Relaxed structures from a DFT study of Cu on Al's site in AlSb (F-43m)

They can include metastable forms and reference structures, such as a clean host or a free molecule. Learned potentials proposed many of the starting structures, and made any amorphous part.

A periodic cell (Al63CuSb64, charge -1, atomic moments summing to 0.6 μB), relaxed in r2SCAN+rVV10:
128
Lattice="-12.3163 0 12.3163 0 12.3163 12.3163 -12.3163 12.3163 0" pbc="T T T"
Al -6.173 9.241 3.074
Sb -4.612 4.611 4.62
Sb -7.7 7.685 4.618
Sb -10.777 10.771 4.601
Sb -13.853 13.856 4.6
Al -15.396 9.247 6.149
Al -9.239 9.237 6.149
Al -12.313 12.318 6.137
Al -6.158 6.145 6.159
Al -12.322 6.164 6.161
Al -3.073 9.239 6.174
Al -18.472 12.308 6.162
Al -15.385 15.379 6.152
Al -12.309 18.469 6.162
Sb -7.698 4.606 7.705
Sb -10.769 7.696 7.7
Sb -4.616 7.683 7.701
Sb -13.849 10.784 7.692
Sb -7.689 10.769 7.692
Sb -16.929 13.851 7.702
Sb -10.77 13.855 7.685
Sb -13.854 16.925 7.698
Al -9.241 6.144 9.245
Al -15.395 6.17 9.237
Al -12.313 9.241 9.235
Al -6.146 9.235 9.24
Al -15.389 12.314 9.244
Al -9.226 12.321 9.228
Al -18.486 15.37 9.249
Al -12.304 15.392 9.237
Al -15.386 18.467 9.246
Sb -10.786 4.602 10.78
Sb -13.855 7.71 10.783
Sb -7.691 7.69 10.774
Sb -16.943 10.785 10.783
Sb -10.765 10.781 10.773
Sb -4.598 10.774 10.775
Sb -20.046 13.842 10.781
Sb -13.844 13.854 10.784
Sb -7.683 13.857 10.771
Sb -16.935 16.92 10.777
Sb -10.766 16.935 10.777
Sb -13.844 20.02 10.771
Cu -12.296 0.003 12.292
Al -12.323 6.148 12.317
Al -18.471 6.164 12.317
Al -15.401 9.246 12.323
Al -9.229 9.237 12.315
Al -18.498 12.315 12.322
Al -12.308 12.312 12.325
Al -6.136 12.318 12.312
Al -21.599 15.354 12.345
Al -15.394 15.389 12.326
Al -9.226 15.394 12.314
Al -18.469 18.468 12.317
Al -12.311 18.479 12.317
Al -15.344 21.586 12.333
Sb -10.785 7.705 13.849
Sb -23.19 13.794 13.803
Sb -20.028 16.929 13.849
Sb -16.919 20.023 13.844
Sb -10.768 20.023 13.85
Sb -13.79 23.188 13.79
Sb -13.861 4.608 13.857
Sb -16.934 7.7 13.867
Sb -20.041 10.77 13.851
Sb -13.859 10.783 13.869
Sb -7.69 10.784 13.85
Sb -16.947 13.853 13.859
Sb -10.767 13.857 13.861
Sb -4.602 13.859 13.854
Sb -13.849 16.932 13.859
Sb -7.689 16.933 13.86
Al -12.337 21.587 15.346
Al -15.386 6.154 15.395
Al -9.239 6.166 15.39
Al -12.316 9.239 15.406
Al -6.145 9.243 15.389
Al -21.593 12.341 15.356
Al -15.407 12.321 15.407
Al -9.229 12.315 15.404
Al -24.601 15.378 15.371
Al -18.486 15.399 15.395
Al -12.317 15.389 15.404
Al -6.148 15.384 15.392
Al -15.392 18.48 15.392
Al -9.245 18.467 15.391
Al -15.367 24.601 15.365
Sb -13.856 7.696 16.947
Sb -16.941 10.767 16.942
Sb -10.778 10.783 16.947
Sb -20.026 13.849 16.924
Sb -13.862 13.855 16.948
Sb -7.694 13.861 16.946
Sb -23.094 16.943 16.928
Sb -16.94 16.941 16.93
Sb -10.78 16.93 16.948
Sb -20.012 20.025 16.925
Sb -13.85 20.03 16.922
Sb -16.933 23.105 16.93
Al -18.474 12.322 18.473
Al -12.323 12.315 18.495
Al -21.55 15.404 18.463
Al -15.402 15.405 18.479
Al -9.249 15.379 18.493
Al -18.473 18.488 18.469
Al -21.548 21.555 18.482
Sb -13.849 10.769 20.04
Sb -10.784 13.844 20.044
Sb -16.923 13.851 20.022
Sb -20.007 16.941 20.007
Sb -13.857 16.933 20.025
Sb -23.089 20.005 20.011
Sb -16.934 20.027 20.012
Sb -20.017 23.102 20.017
Al -18.464 15.405 21.548
Al -15.354 12.343 21.589
Al -12.353 15.355 21.592
Al -21.542 18.479 21.553
Al -24.575 21.569 21.577
Al -18.483 21.559 21.553
Al -21.592 24.568 21.589
Sb -16.935 16.95 23.094
Sb -20.009 20.015 23.101
Sb -13.807 13.797 23.189
Sb -23.167 23.146 23.163
Al -15.378 15.382 24.597
Al -21.584 21.576 24.579

A periodic cell (Al26CuSb27, net moment 2 μB), relaxed in HSE06:
54
Lattice="9.2372 0 -9.2372 0 9.2372 -9.2372 9.2372 9.2372 0" pbc="T T T"
Al 12.297 12.277 -18.44
Sb 10.744 10.673 -16.963
Sb 16.953 16.989 -16.971
Sb 13.856 13.856 -16.936
Al 9.239 6.2 -15.401
Al 12.322 9.268 -15.391
Al 9.276 12.279 -15.413
Sb 13.856 10.795 -13.855
Sb 10.776 13.857 -13.854
Sb 16.937 13.857 -13.854
Sb 13.858 16.916 -13.854
Sb 10.791 7.707 -13.847
Sb 7.704 10.786 -13.846
Al 12.305 6.144 -12.308
Al 6.169 6.156 -12.304
Al 9.24 9.236 -12.313
Al 15.378 9.249 -12.331
Al 12.312 12.322 -12.313
Sb 10.775 4.585 -10.766
Sb 7.708 7.696 -10.767
Sb 13.841 7.701 -10.786
Sb 16.954 10.664 -10.76
Sb 4.629 10.784 -10.769
Sb 10.772 10.783 -10.772
Sb 7.702 13.879 -10.773
Sb 13.857 13.855 -10.773
Sb 10.739 16.989 -10.759
Cu 9.242 0.03 -9.232
Al 9.237 6.134 -9.236
Al 3.071 6.202 -9.23
Al 15.397 6.19 -9.238
Al 6.164 9.234 -9.233
Al 12.309 9.234 -9.239
Al 9.238 12.332 -9.236
Al 15.418 12.278 -9.246
Sb 7.708 4.584 -7.696
Sb 4.63 7.706 -7.681
Sb 10.769 7.691 -7.704
Sb 7.702 10.782 -7.7
Sb 13.844 10.78 -7.699
Sb 10.774 13.882 -7.7
Al 6.16 0.03 -6.154
Al 3.072 3.097 -6.162
Al 6.168 6.143 -6.166
Al 12.31 6.153 -6.164
Al 9.235 9.233 -6.163
Al 6.162 12.323 -6.161
Sb 4.618 4.62 -4.618
Sb 7.687 7.702 -4.629
Sb 10.774 10.78 -4.628
Al 3.083 0.029 -3.077
Al 6.166 3.095 -3.071
Al 9.239 6.188 -3.079
Al 9.222 12.28 -3.057

A periodic cell (Al26CuSb27, charge -2), relaxed in HSE06:
54
Lattice="9.2372 0 -9.2372 0 9.2372 -9.2372 9.2372 9.2372 0" pbc="T T T"
Al 12.278 12.277 -18.427
Al 15.427 15.427 -18.41
Sb 10.69 10.704 -17.024
Sb 16.987 17.007 -16.985
Sb 13.849 13.846 -16.947
Al 12.271 9.298 -15.44
Al 9.285 12.275 -15.435
Al 15.381 12.318 -15.381
Al 12.32 15.375 -15.391
Al 18.413 15.428 -15.424
Al 15.416 18.425 -15.416
Sb 10.773 7.702 -13.876
Sb 7.689 10.785 -13.869
Sb 13.855 10.752 -13.856
Sb 10.763 13.846 -13.864
Sb 13.855 16.93 -13.855
Sb 16.947 13.848 -13.85
Al 12.312 6.179 -12.308
Al 9.235 9.239 -12.332
Al 15.44 9.298 -12.271
Al 6.169 12.326 -12.305
Al 12.329 12.318 -12.331
Al 18.426 12.278 -12.278
Al 9.304 15.428 -12.283
Al 15.392 15.377 -12.32
Al 12.296 18.426 -12.293
Sb 10.782 4.608 -10.782
Sb 7.697 7.698 -10.777
Sb 13.879 7.703 -10.771
Sb 4.607 10.785 -10.783
Sb 10.778 10.78 -10.778
Sb 13.86 13.849 -10.767
Sb 7.703 13.887 -10.772
Sb 17.017 10.71 -10.691
Sb 10.729 17.007 -10.721
Al 15.429 12.28 -9.284
Al 12.288 15.427 -9.295
Al 9.236 6.139 -9.237
Al 6.144 9.239 -9.237
Al 12.331 9.238 -9.234
Al 9.239 12.333 -9.235
Cu 9.235 18.447 -9.239
Sb 7.691 4.607 -7.691
Sb 4.598 7.703 -7.699
Sb 10.777 7.695 -7.696
Sb 7.698 10.78 -7.694
Sb 13.868 10.784 -7.689
Sb 10.775 13.886 -7.697
Al 6.166 6.178 -6.161
Al 12.309 12.325 -6.164
Al 9.24 9.238 -6.14
Sb 4.62 4.633 -4.616
Sb 7.704 7.702 -4.593
Sb 10.785 10.785 -4.603

A periodic cell (Al26CuSb27, charge -1, net moment 1 μB), relaxed in HSE06:
54
Lattice="9.2372 0 -9.2372 0 9.2372 -9.2372 9.2372 9.2372 0" pbc="T T T"
Al 15.412 15.402 -18.456
Al 12.277 12.298 -18.42
Sb 10.704 10.706 -17.004
Sb 17.01 16.937 -17.002
Sb 13.849 13.86 -16.936
Al 6.208 9.236 -15.44
Al 12.282 9.297 -15.426
Al 9.292 12.299 -15.432
Al 15.382 12.323 -15.385
Al 18.459 15.401 -15.405
Sb 10.789 7.698 -13.873
Sb 7.715 10.786 -13.872
Sb 13.853 10.767 -13.857
Sb 10.777 13.86 -13.862
Sb 16.931 13.862 -13.851
Sb 13.854 16.955 -13.856
Al 6.156 6.168 -12.317
Al 12.316 6.167 -12.307
Al 9.246 9.233 -12.329
Al 15.427 9.3 -12.286
Al 6.155 12.3 -12.317
Al 12.326 12.322 -12.328
Al 18.42 12.305 -12.281
Al 9.257 15.4 -12.302
Sb 10.778 4.608 -10.777
Sb 7.702 7.707 -10.772
Sb 13.88 7.702 -10.783
Sb 4.599 10.783 -10.758
Sb 10.781 10.78 -10.779
Sb 7.692 13.848 -10.783
Sb 13.859 13.862 -10.778
Sb 17.003 10.713 -10.713
Sb 10.706 16.937 -10.705
Al 15.432 12.303 -9.291
Cu 9.233 0.008 -9.241
Al 9.237 6.146 -9.236
Al 6.144 9.232 -9.226
Al 12.332 9.234 -9.243
Al 9.24 12.319 -9.234
Al 12.301 15.402 -9.249
Sb 7.696 4.607 -7.694
Sb 4.598 7.699 -7.684
Sb 10.773 7.707 -7.701
Sb 7.694 10.78 -7.692
Sb 13.88 10.784 -7.713
Sb 10.789 13.847 -7.683
Al 6.166 6.167 -6.159
Al 12.317 6.164 -6.157
Al 3.088 3.061 -6.149
Al 9.231 9.234 -6.142
Sb 4.621 4.62 -4.616
Sb 7.691 7.702 -4.595
Sb 10.76 10.786 -4.597
Al 3.031 -0.001 -3.03

A periodic cell (Al26CuSb27, charge +1, net moment 1 μB), relaxed in HSE06 with forces of up to 0.13 eV/Å left:
54
Lattice="9.2372 0 -9.2372 0 9.2372 -9.2372 9.2372 9.2372 0" pbc="T T T"
Al 12.294 12.292 -18.449
Sb 10.736 10.65 -16.977
Sb 16.961 16.969 -16.987
Sb 13.853 13.854 -16.938
Al 9.251 6.196 -15.408
Al 12.324 9.267 -15.395
Al 9.277 12.294 -15.423
Sb 10.79 7.699 -13.852
Sb 7.715 10.778 -13.855
Sb 13.854 10.793 -13.862
Sb 10.782 13.857 -13.864
Sb 16.931 13.853 -13.86
Sb 13.857 16.919 -13.861
Al 6.17 6.173 -12.31
Al 9.246 9.238 -12.317
Al 15.375 9.249 -12.344
Al 12.311 12.328 -12.32
Sb 10.773 4.588 -10.772
Sb 7.709 7.699 -10.774
Sb 13.838 7.694 -10.797
Sb 16.959 10.646 -10.765
Sb 4.627 10.776 -10.767
Sb 10.775 10.782 -10.782
Sb 7.695 13.856 -10.786
Sb 13.86 13.853 -10.786
Sb 10.727 16.969 -10.761
Al 15.395 6.187 -9.26
Al 12.308 9.236 -9.253
Cu 9.239 0.025 -9.241
Al 3.069 6.198 -9.225
Al 9.239 6.151 -9.243
Al 6.166 9.237 -9.236
Al 9.235 12.327 -9.246
Al 15.419 12.293 -9.247
Sb 7.713 4.589 -7.706
Sb 4.631 7.699 -7.691
Sb 10.768 7.697 -7.711
Sb 7.699 10.782 -7.706
Sb 13.842 10.772 -7.715
Sb 10.774 13.857 -7.706
Al 6.168 0.049 -6.169
Al 3.078 3.096 -6.166
Al 6.161 6.144 -6.171
Al 12.308 6.17 -6.175
Al 9.227 9.236 -6.173
Al 6.16 12.326 -6.169
Sb 4.619 4.608 -4.625
Sb 7.684 7.693 -4.642
Sb 10.766 10.773 -4.64
Al 3.073 0.05 -3.078
Al 6.16 3.09 -3.086
Al 3.073 6.146 -3.084
Al 9.224 6.184 -3.09
Al 9.228 12.294 -3.066

A periodic cell (Al26CuSb27), relaxed in HSE06:
54
Lattice="9.2372 0 -9.2372 0 9.2372 -9.2372 9.2372 9.2372 0" pbc="T T T"
Al 12.275 12.312 -18.432
Sb 10.699 10.682 -17.012
Sb 17.019 16.9 -17.016
Sb 13.844 13.862 -16.933
Al 12.29 9.291 -15.428
Al 9.29 12.317 -15.44
Al 15.381 12.326 -15.394
Sb 10.793 7.696 -13.87
Sb 7.726 10.781 -13.878
Sb 13.853 10.767 -13.865
Sb 10.787 13.863 -13.871
Sb 16.918 13.863 -13.855
Sb 13.852 16.961 -13.864
Al 6.159 6.19 -12.32
Al 9.253 9.235 -12.333
Al 15.418 9.292 -12.302
Al 12.328 12.327 -12.335
Al 18.422 12.322 -12.289
Sb 10.775 4.61 -10.782
Sb 7.706 7.714 -10.778
Sb 13.866 7.697 -10.796
Sb 4.603 10.78 -10.757
Sb 10.785 10.781 -10.793
Sb 7.69 13.829 -10.792
Sb 13.863 13.865 -10.795
Sb 17.004 10.691 -10.72
Sb 10.693 16.903 -10.704
Al 12.324 9.236 -9.26
Al 15.431 12.32 -9.291
Al 3.073 6.162 -9.231
Al 9.238 6.16 -9.246
Al 6.152 9.237 -9.232
Al 9.237 12.309 -9.245
Sb 7.702 4.612 -7.707
Sb 4.613 7.699 -7.691
Sb 10.769 7.714 -7.713
Sb 7.689 10.781 -7.697
Sb 13.873 10.777 -7.731
Sb 10.785 13.825 -7.695
Al 6.219 0.03 -6.222
Al 0.009 6.156 -6.163
Al 6.16 6.162 -6.165
Al 12.312 6.186 -6.17
Al 9.223 9.237 -6.158
Al 12.326 12.3 -6.156
Sb 4.621 4.607 -4.626
Sb 7.684 7.699 -4.617
Sb 10.749 10.781 -4.61
Al 6.152 3.064 -3.094
Al 3.082 6.161 -3.085
Al 9.23 6.158 -3.085
Al 3.017 0.032 -3.026
Al 6.164 6.159 -0.014
Cu 9.229 9.241 -0.012

A periodic cell (Al26CuSb27, charge +2, net moment 2 μB), relaxed in HSE06 with forces of up to 0.14 eV/Å left:
54
Lattice="9.2372 0 -9.2372 0 9.2372 -9.2372 9.2372 9.2372 0" pbc="T T T"
Al 12.261 12.284 -18.442
Sb 13.857 13.845 -16.955
Sb 16.994 16.946 -16.96
Sb 10.695 10.662 -16.945
Al 12.294 9.274 -15.381
Al 9.238 12.303 -15.397
Sb 13.85 10.781 -13.867
Sb 10.783 13.836 -13.87
Sb 16.917 13.844 -13.861
Sb 13.848 16.915 -13.865
Sb 10.78 7.688 -13.832
Sb 7.693 10.774 -13.837
Al 12.309 6.149 -12.302
Al 9.221 9.241 -12.302
Al 12.307 12.321 -12.316
Al 15.387 15.396 -12.315
Sb 10.762 4.584 -10.775
Sb 7.682 7.676 -10.769
Sb 13.863 7.687 -10.8
Sb 16.976 10.661 -10.792
Sb 4.594 10.768 -10.767
Sb 10.773 10.758 -10.779
Sb 7.695 13.835 -10.797
Sb 13.843 13.845 -10.778
Sb 10.689 16.938 -10.785
Cu 9.235 0.034 -9.253
Al 15.425 12.282 -9.259
Al 9.224 6.148 -9.242
Al 3.044 6.185 -9.221
Al 6.138 9.245 -9.238
Al 12.316 9.236 -9.249
Al 9.23 12.324 -9.246
Sb 7.694 4.584 -7.705
Sb 4.593 7.697 -7.692
Sb 10.775 7.67 -7.718
Sb 7.689 10.762 -7.714
Sb 13.854 10.761 -7.718
Sb 10.767 13.837 -7.699
Al 6.173 0.042 -6.167
Al 6.138 6.153 -6.182
Al 12.311 6.155 -6.174
Al 9.233 9.239 -6.185
Al 6.152 12.326 -6.174
Al 12.325 12.323 -6.176
Al 0.029 6.165 -6.143
Sb 7.682 7.68 -4.661
Sb 10.766 10.771 -4.654
Sb 4.607 4.607 -4.627
Al 3.049 0.039 -3.084
Al 6.127 3.088 -3.073
Al 9.204 6.154 -3.12
Al 6.15 9.256 -3.116
Al 9.232 12.301 -3.09
Al 6.175 6.179 -0.029

A periodic cell (Al26CuSb27, charge +2), relaxed in HSE06:
54
Lattice="9.2372 0 -9.2372 0 9.2372 -9.2372 9.2372 9.2372 0" pbc="T T T"
Sb 10.767 10.615 -16.925
Sb 13.845 13.841 -16.941
Sb 16.923 16.996 -16.944
Al 9.268 6.212 -15.403
Al 9.243 12.269 -15.41
Sb 13.846 10.809 -13.864
Sb 10.771 13.846 -13.857
Sb 16.925 13.845 -13.869
Sb 13.849 16.886 -13.862
Sb 10.786 7.692 -13.825
Sb 7.697 10.773 -13.83
Al 6.17 6.159 -12.303
Al 9.233 9.23 -12.302
Al 12.291 12.318 -12.306
Sb 10.753 4.564 -10.763
Sb 7.699 7.686 -10.77
Sb 13.816 7.682 -10.796
Sb 16.904 10.608 -10.827
Sb 4.629 10.768 -10.777
Sb 10.762 10.776 -10.773
Sb 13.851 13.839 -10.785
Sb 7.694 13.874 -10.777
Sb 10.749 16.997 -10.804
Al 15.392 6.203 -9.269
Al 12.293 9.226 -9.251
Cu 9.233 0.065 -9.243
Al 9.228 6.139 -9.244
Al 3.058 6.216 -9.212
Al 6.161 9.229 -9.241
Al 3.052 12.265 -9.237
Al 9.226 12.327 -9.248
Al 15.409 12.265 -9.223
Sb 7.713 4.565 -7.715
Sb 4.637 7.691 -7.692
Sb 10.761 7.682 -7.716
Sb 7.695 10.776 -7.717
Sb 13.821 10.763 -7.708
Sb 10.759 13.872 -7.718
Al 6.153 6.115 -6.182
Al 12.294 6.155 -6.181
Al 9.22 9.226 -6.189
Al 6.165 12.319 -6.185
Al 12.302 12.344 -6.176
Al 6.131 0.062 -6.132
Al 3.108 9.225 -6.125
Sb 7.672 7.681 -4.668
Sb 10.764 10.767 -4.665
Sb 4.608 4.603 -4.626
Al 3.095 0.062 -3.115
Al 6.155 3.104 -3.075
Al 3.061 6.117 -3.075
Al 9.198 6.198 -3.095
Al 6.095 9.199 -3.146
Al 9.244 12.27 -3.077

A periodic cell (Al26CuSb27, net moment 2 μB), relaxed in DD-RSH-CAM with forces of up to 0.14 eV/Å left:
54
Lattice="9.2372 0 -9.2372 0 9.2372 -9.2372 9.2372 9.2372 0" pbc="T T T"
Al 12.297 12.278 -18.438
Sb 10.745 10.679 -16.963
Sb 16.94 16.98 -16.955
Sb 13.856 13.855 -16.935
Al 9.238 6.199 -15.399
Al 12.32 9.273 -15.393
Al 9.279 12.279 -15.413
Sb 13.856 10.796 -13.855
Sb 10.777 13.856 -13.854
Sb 16.936 13.856 -13.854
Sb 13.858 16.912 -13.854
Sb 10.793 7.707 -13.848
Sb 7.704 10.788 -13.847
Al 12.305 6.144 -12.308
Al 6.17 6.157 -12.303
Al 9.24 9.236 -12.314
Al 15.38 9.253 -12.33
Al 12.312 12.322 -12.312
Al 18.459 12.283 -12.296
Sb 10.776 4.584 -10.766
Sb 7.71 7.696 -10.766
Sb 13.842 7.701 -10.788
Sb 16.949 10.676 -10.765
Sb 4.629 10.786 -10.769
Sb 10.772 10.782 -10.771
Sb 7.701 13.88 -10.773
Sb 13.857 13.854 -10.775
Sb 10.755 16.98 -10.772
Cu 9.238 0.017 -9.235
Al 9.237 6.133 -9.236
Al 3.074 6.201 -9.231
Al 15.396 6.189 -9.237
Al 6.162 9.234 -9.233
Al 12.31 9.234 -9.239
Al 9.238 12.333 -9.236
Al 15.416 12.281 -9.246
Sb 7.708 4.583 -7.695
Sb 4.629 7.707 -7.679
Sb 10.769 7.692 -7.704
Sb 7.703 10.781 -7.701
Sb 13.844 10.781 -7.698
Sb 10.774 13.883 -7.699
Al 3.072 3.098 -6.162
Al 6.168 6.143 -6.166
Al 12.31 6.153 -6.165
Al 9.235 9.233 -6.162
Al 6.163 12.322 -6.162
Al 6.156 0.03 -6.149
Sb 4.619 4.62 -4.618
Sb 7.686 7.701 -4.628
Sb 10.775 10.781 -4.628
Al 3.088 0.03 -3.081
Al 6.166 3.095 -3.071
Al 9.241 6.188 -3.08

A periodic cell (Al26CuSb27, charge -2), relaxed in DD-RSH-CAM:
54
Lattice="9.2372 0 -9.2372 0 9.2372 -9.2372 9.2372 9.2372 0" pbc="T T T"
Al 12.281 12.279 -18.426
Al 15.424 15.424 -18.409
Sb 10.695 10.711 -17.018
Sb 16.977 16.999 -16.974
Sb 13.849 13.845 -16.946
Al 12.273 9.299 -15.438
Al 9.285 12.278 -15.432
Al 15.382 12.317 -15.381
Al 12.319 15.375 -15.392
Al 18.412 15.425 -15.42
Al 15.412 18.426 -15.412
Sb 10.774 7.702 -13.877
Sb 7.689 10.786 -13.869
Sb 13.855 10.753 -13.856
Sb 10.764 13.845 -13.864
Sb 13.855 16.927 -13.855
Sb 16.945 13.847 -13.849
Al 12.312 6.179 -12.308
Al 9.235 9.239 -12.332
Al 15.438 9.3 -12.273
Al 6.169 12.326 -12.305
Al 12.328 12.317 -12.331
Al 18.426 12.281 -12.281
Al 9.305 15.425 -12.286
Al 15.393 15.377 -12.319
Al 12.301 18.427 -12.297
Sb 10.782 4.608 -10.783
Sb 7.697 7.698 -10.777
Sb 13.88 7.703 -10.771
Sb 4.607 10.786 -10.783
Sb 10.778 10.78 -10.777
Sb 13.861 13.848 -10.768
Sb 7.703 13.888 -10.772
Sb 17.011 10.719 -10.697
Sb 10.741 16.999 -10.732
Al 15.427 12.283 -9.284
Al 12.292 15.423 -9.295
Al 9.236 6.138 -9.237
Al 6.144 9.239 -9.237
Al 12.331 9.238 -9.234
Al 9.239 12.333 -9.235
Cu 9.235 18.443 -9.239
Sb 7.691 4.607 -7.691
Sb 4.598 7.703 -7.699
Sb 10.776 7.696 -7.696
Sb 7.699 10.78 -7.694
Sb 13.868 10.785 -7.689
Sb 10.775 13.886 -7.697
Al 6.166 6.179 -6.161
Al 12.309 12.325 -6.163
Al 9.24 9.238 -6.14
Sb 4.62 4.633 -4.616
Sb 7.704 7.702 -4.592
Sb 10.785 10.786 -4.603

A periodic cell (Al26CuSb27, charge -1, net moment 1 μB), relaxed in DD-RSH-CAM:
54
Lattice="9.2372 0 -9.2372 0 9.2372 -9.2372 9.2372 9.2372 0" pbc="T T T"
Al 15.41 15.4 -18.455
Al 12.278 12.299 -18.417
Sb 10.706 10.71 -17.002
Sb 16.994 16.929 -16.986
Sb 13.849 13.86 -16.935
Al 6.203 9.239 -15.435
Al 12.282 9.302 -15.427
Al 9.296 12.3 -15.431
Al 15.382 12.322 -15.385
Al 18.458 15.399 -15.403
Sb 10.791 7.698 -13.874
Sb 7.716 10.788 -13.872
Sb 13.853 10.766 -13.857
Sb 10.778 13.86 -13.862
Sb 16.929 13.862 -13.851
Sb 13.854 16.952 -13.856
Al 6.156 6.169 -12.316
Al 12.315 6.167 -12.307
Al 9.247 9.232 -12.33
Al 15.427 9.305 -12.286
Al 6.155 12.3 -12.317
Al 12.326 12.322 -12.329
Al 18.416 12.307 -12.283
Al 9.258 15.399 -12.305
Sb 10.779 4.606 -10.778
Sb 7.703 7.707 -10.771
Sb 13.881 7.703 -10.785
Sb 4.599 10.785 -10.757
Sb 10.781 10.779 -10.779
Sb 7.691 13.849 -10.783
Sb 13.859 13.862 -10.78
Sb 17 10.719 -10.715
Sb 10.722 16.929 -10.721
Al 15.431 12.305 -9.293
Al 9.237 6.144 -9.236
Al 6.143 9.232 -9.226
Al 12.333 9.234 -9.243
Al 9.24 12.32 -9.234
Al 12.304 15.4 -9.25
Sb 7.696 4.605 -7.694
Sb 4.597 7.7 -7.682
Sb 10.772 7.708 -7.702
Sb 7.694 10.78 -7.692
Sb 13.88 10.786 -7.714
Sb 10.789 13.847 -7.683
Al 6.166 6.168 -6.159
Al 12.316 6.165 -6.158
Al 3.089 3.061 -6.149
Al 9.23 9.234 -6.141
Sb 4.621 4.621 -4.616
Sb 7.689 7.702 -4.593
Sb 10.759 10.787 -4.596
Al 3.037 0.002 -3.035
Cu 9.232 9.233 -0.005

A periodic cell (Al26CuSb27, charge +1, net moment 1 μB), relaxed in DD-RSH-CAM:
54
Lattice="9.2372 0 -9.2372 0 9.2372 -9.2372 9.2372 9.2372 0" pbc="T T T"
Al 12.29 12.288 -18.443
Sb 10.746 10.668 -16.967
Sb 16.931 16.936 -16.956
Sb 13.848 13.852 -16.939
Al 9.253 6.194 -15.401
Al 12.318 9.272 -15.4
Al 9.283 12.29 -15.427
Al 15.396 12.329 -15.404
Sb 10.794 7.701 -13.852
Sb 7.716 10.785 -13.853
Sb 13.854 10.789 -13.864
Sb 10.781 13.853 -13.867
Sb 16.934 13.851 -13.856
Sb 13.859 16.928 -13.861
Al 6.17 6.172 -12.31
Al 9.245 9.236 -12.318
Al 15.377 9.251 -12.341
Al 12.316 12.329 -12.322
Al 18.462 12.294 -12.299
Sb 10.774 4.584 -10.771
Sb 7.709 7.697 -10.773
Sb 13.841 7.694 -10.8
Sb 16.943 10.671 -10.781
Sb 4.627 10.782 -10.766
Sb 10.776 10.785 -10.784
Sb 7.699 13.866 -10.784
Sb 13.864 13.851 -10.782
Sb 10.758 16.936 -10.79
Al 15.388 6.182 -9.26
Al 12.309 9.235 -9.255
Cu 9.237 0.014 -9.244
Al 9.238 6.143 -9.244
Al 3.077 6.197 -9.224
Al 6.164 9.236 -9.237
Al 9.234 12.329 -9.246
Al 15.423 12.292 -9.25
Sb 7.714 4.584 -7.704
Sb 4.63 7.701 -7.687
Sb 10.769 7.694 -7.713
Sb 7.697 10.784 -7.705
Sb 13.842 10.778 -7.716
Sb 10.772 13.867 -7.709
Al 6.169 0.06 -6.17
Al 3.073 3.098 -6.17
Al 6.165 6.142 -6.175
Al 12.31 6.172 -6.172
Al 9.227 9.234 -6.172
Sb 4.619 4.61 -4.626
Sb 7.681 7.695 -4.64
Sb 10.764 10.779 -4.64
Al 3.073 0.058 -3.077
Al 6.164 3.093 -3.081
Al 3.068 6.142 -3.08
Al 9.225 6.181 -3.098

A periodic cell (Al26CuSb27), relaxed in DD-RSH-CAM with forces of up to 0.14 eV/Å left:
54
Lattice="9.2372 0 -9.2372 0 9.2372 -9.2372 9.2372 9.2372 0" pbc="T T T"
Al 12.275 12.312 -18.427
Sb 10.699 10.685 -17.013
Sb 17.001 16.895 -16.998
Sb 13.843 13.862 -16.932
Al 12.289 9.298 -15.43
Al 9.295 12.316 -15.441
Al 15.38 12.326 -15.393
Sb 10.795 7.695 -13.873
Sb 7.727 10.783 -13.879
Sb 13.853 10.765 -13.865
Sb 10.788 13.863 -13.871
Sb 16.917 13.862 -13.855
Sb 13.852 16.96 -13.864
Al 6.158 6.192 -12.32
Al 9.253 9.236 -12.335
Al 15.42 9.299 -12.3
Al 12.328 12.328 -12.336
Al 18.417 12.322 -12.289
Sb 10.776 4.606 -10.783
Sb 7.707 7.714 -10.777
Sb 13.869 7.697 -10.798
Sb 4.602 10.781 -10.757
Sb 10.785 10.78 -10.793
Sb 7.689 13.829 -10.793
Sb 13.863 13.865 -10.796
Sb 17.002 10.696 -10.719
Sb 10.712 16.898 -10.721
Al 12.326 9.236 -9.26
Al 15.431 12.32 -9.295
Al 3.074 6.162 -9.233
Al 9.238 6.159 -9.246
Al 6.15 9.237 -9.232
Al 9.237 12.312 -9.245
Sb 7.702 4.608 -7.706
Sb 4.611 7.699 -7.689
Sb 10.769 7.715 -7.714
Sb 7.69 10.781 -7.697
Sb 13.874 10.778 -7.732
Sb 10.787 13.825 -7.693
Al 6.214 0.031 -6.216
Al 0.006 6.156 -6.162
Al 6.161 6.163 -6.165
Al 12.312 6.188 -6.169
Al 9.223 9.237 -6.156
Al 12.327 12.299 -6.155
Sb 4.621 4.607 -4.626
Sb 7.683 7.699 -4.614
Sb 10.749 10.782 -4.609
Al 6.151 3.063 -3.095
Al 3.082 6.161 -3.085
Al 9.233 6.159 -3.086
Al 3.023 0.032 -3.032
Al 6.162 6.159 -0.011
Cu 9.228 9.225 -0.012
